{"compound": "Ga2ZrHf", "space_group": "I41md, No. 109", "method": "PET-MAD-S 1.6 (machine-learned potential)", "average volume per atom [Å³/atom]": 18.8}
{"compound": "Sc5Co4Ga", "space_group": "P4/mmm", "method": "PET-OMat-S (machine-learned potential)", "average volume per atom [Å³/atom]": 16.0}
{"compound": "Mn3Mo", "space_group": "Cmcm, No. 63", "method": "MACE-MPA-0 (machine-learned potential)", "average volume per atom [Å³/atom]": 12.4}
{"compound": "Ga4In3NAs6", "space_group": "R3m, No. 160", "method": "DFT (PBEsol)", "average volume per atom [Å³/atom]": 23.4}
{"compound": "Na2GaI3", "space_group": "C2/c", "method": "hybrid DFT (HSE06)", "average volume per atom [Å³/atom]": 35.2}
{"compound": "B5P3As2", "space_group": "C2, No. 5", "method": "GFN1-xTB (tight binding)", "average volume per atom [Å³/atom]": 12.4}
{"compound": "Cu2Pt3Mo", "space_group": "P4/mmm, No. 123", "system": "-1% biaxial strain in the (001) plane", "method": "EAM (force field)", "average volume per atom [Å³/atom]": 13.8}
{"compound": "Cs2ZnCdAs2", "space_group": "P-4m2", "method": "PET-OMat-S (machine-learned potential)", "average volume per atom [Å³/atom]": 32.2}
{"compound": "Sb2STe2", "space_group": "P2/m, No. 10", "method": "HSE06+D3", "average volume per atom [Å³/atom]": 29.9}
{"compound": "titanium nitride bromide (TiNBr)", "space_group": "R-3m, No. 166", "system": "+1.5% biaxial strain in the (0001) plane", "lab value": "unstrained TiNBr (Pmmn): volume 18.26 Å³/atom (diffraction)", "method": "DFT (LDA)", "average volume per atom [Å³/atom]": 15.7}
{"compound": "MnP-type molybdenum monoarsenide", "system": "+0.75% uniaxial strain along [010]", "method": "r2SCAN+rVV10", "average volume per atom [Å³/atom]": 16.2}
{"compound": "La5Sb3", "space_group": "P63/mcm, No. 193", "method": "DFT (PBEsol)", "average volume per atom [Å³/atom]": 31.6}